rigid-ion Morse (force field) predicts that Ca3Al2O6 (I4/mmm) has an atomic volume of 11.5 Å³/atom. As measured, Ca3Al2O6 (Pm-3m) has a volume of 13.43 Å³/atom (diffraction).
GGA-PBEsol predicts that ordered Hf0.5Zr0.5Pd6In (I4/mmm) has an atomic volume of 15.6 Å³/atom.
r²SCAN+rVV10 gives PtNa4O4 (I4/m) an atomic volume of 12.8 Å³/atom.
HSE predicts that HfFe2PbO6 (Pmn21) (remark: not the ground state) has an atomic volume of 11.6 Å³/atom.